Simulation summary

## Co2B2O5 (P-1)
N12 results
largest atomic spin magnetic moment: 2.558 Bohr magnetons

## Ba₂PtAs₂ (C2/m)
DFT (r2SCAN) results
volume: 29 Å³/atom

## KLiSe (P4/nmm)
PET-MAD-S 1.6 (machine-learned potential) results
volume: 24 Å³/atom
measured: volume 24.62 Å³/atom (diffraction)

## CdHgZn6Te7Se (Cm)
AM05 results
remark: doubtful: it includes the strain energy of another functional's geometry
heat of formation: -0.3 eV per atom